Li7NbAs4 (C2/c); PBEsol; calculated direct gap Eg,dir: 1.506 eV
ScY2AlO6 (R3); PBEsol; shear modulus (VRH average): 74.27 GPa; isotropic Young's modulus in the Voigt–Reuss–Hill (VRH) scheme: 194.3 GPa; C11: 308.5 GPa; C12: 152.4 GPa; C13: 111.1 GPa
TiGe (F-43m); PBEsol (remark: without LO-TO splitting); highest optical phonon frequency at Γ: 253 cm-1
ordered Sn0.125Si0.375Ge0.5 (Cm); r2SCAN; cell parameter a: 14.97 angstrom; b: 4.001 angstrom; cell parameter along the c axis: 6.953 angstrom; density: 4.441 g/cm3; average distance from each atom to its closest neighbor: 2.431 angstrom; interaxial angle β in the conventional cell: 117.6 °
rock-salt CsCl (Fm-3m); PBEsol; average electronic part of the relative permittivity: 2.500; long-wavelength refractive index n∞ averaged over polarisation directions: 1.581; linear birefringence (e-ray index minus o-ray index): 0.000; vs measured: refractive index 1.534 (rock-salt, at 589 nm, high-temperature phase); CsCl (Pm-3m): electronic permittivity 2.6 (square of refractive index)
Ga4PAs3 (I-42m), -1.5% biaxial strain in the (001) plane; HSE06@PBE; calculated direct gap Eg,dir: 1.305 eV; vs measured: Ga4PAs3 (alloy, F-43m): band gap 1.72 eV (film, photoluminescence)
TiSn2S3Se3 (P3m1), +0.8% biaxial strain in the (0001) plane; optB86b-vdW; calculated direct gap Eg,dir: 0.338 eV
Sc2ZnSiO6 (P2_1/c), +1.5% shear strain between [100] and [010]; HSEsol; calculated band-gap energy: 6.23 eV
La16Mn2Al11 (P-62m); PBE; mean atomic volume: 27.9 Å³/atom
MgCdZrGeO6 (R3); SevenNet-0 (machine-learned potential); mean atomic volume: 11.6 Å³/atom
Ti4CN3 (C2/m), +0.8% uniaxial strain along [100]; PBEsol; cell parameter a: 9.998 angstrom; b: 2.981 angstrom; cell parameter along the c axis: 5.166 angstrom; density: 5.377 g/cm3; average distance from each atom to its closest neighbor: 2.107 angstrom; shortest Ti nearest-neighbour distance: 2.100 angstrom
ilmenite cadmium metastannate, -1.5% biaxial strain in the (0001) plane, other dimensions held; PBEsol; energy difference ΔE with respect to the unstrained lattice: 8.054 meV/atom; mean in-plane stress σ∥ (positive = tensile): -6.415 GPa
Pd5Hg (P3m1); PBE; cell parameter a: 2.880 angstrom; cell parameter along the c axis: 27.25 angstrom; density: 12.43 g/cm3; average distance from each atom to its closest neighbor: 2.797 angstrom; shortest Hg nearest-neighbour distance: 2.880 angstrom; d_max from Hg to its first coordination shell: 2.891 angstrom
Cd2HgSeTe2 (I-4m2); revPBE+D3(BJ); mean atomic volume: 32.4 Å³/atom
ordered Ga1.5Al0.5O3 (Cm); PBEsol+D3(BJ); hole eff. mass (directional harmonic avg.): 3.189 mₑ
Li3Ca3CdPb (R-3m); MACE-MPA-0 (machine-learned potential); frequency of the lowest Γ-point optical mode (negative values denote imaginary frequencies): -81.49 cm-1